[PET-MAD-S 1.6 (machine-learned potential)] tetragonal strontium acetylide (space group I4/mmm), (110) facet, 11.6 Å slab: surface energy per unit area = 0.40 J/m2
[LDA] InGa4As3Sb2 (space group Cm), (010) facet, 6.3 Å slab (remark: doubtful: it includes the strain energy of another functional's geometry): surface energy per unit area = 0.70 J/m2
[r2SCAN] W3MoSi8 (space group Cmmm), (010) surface, 11.7 Å film: N(E) within ~0.2 eV of E_F = 0.323 states/eV per atom
[PBEsol] fcc titanium, neutral interstitial H, 27-atom cell, chemical potentials of the pure elements: formation energy E_f = -0.82 eV
[PBE] face-centered cubic elemental ruthenium, (111) facet, 10.9 Å slab: N(E) within ~0.2 eV of E_F = 1.239 states/eV per atom
[PBE] Fe2SeTe (space group P-6m2), (11-20) facet, 4.0 Å slab: mean nearest-neighbor separation = 2.493 Å, film thickness t from the outermost nuclear positions = 3.075 Å, min. internuclear distance = 2.416 Å
[rev-vdW-DF2] WMoSeTe3 (space group P3m1), neutral W on the Mo site, periodic cell with 24 atoms: average nearest-neighbor outward relaxation at the defect site = 0.000 Å, maximum displacement of a host atom from its unrelaxed position = 0.008 Å
[PBE] 3R-tantalum disulphide (remark: doubtful: it includes the strain energy of another functional's geometry): enthalpy of formation = -1.13 eV/atom [lab value: TaS2 (P63/mmc): formation enthalpy = -354 kJ/mol (powder, Kubaschewski's thermochemical tables)]
[PBEsol] BaIn4 (space group I4/mmm), (100) facet, 9.9 Å slab: work function φ = 3.77 eV
[PBEsol] HfWO5 (space group Pmma), neutral W on the Hf site, periodic cell with 28 atoms (remark: doubtful: the moment doesn't fit the electron count, so bands are partly filled on this k-mesh): net spin magnetisation per cell = 0.889 μB, highest spin magnetic moment among all atomic sites = 0.240 μB
[HSE06] SnSi4C5 (space group Cm): computed electronic band gap = 1.85 eV
[PBEsol] NaLi5CdBr8 (space group Immm) (remark: doubtful): hole eff. mass (directional harmonic avg.) = 1.277 mₑ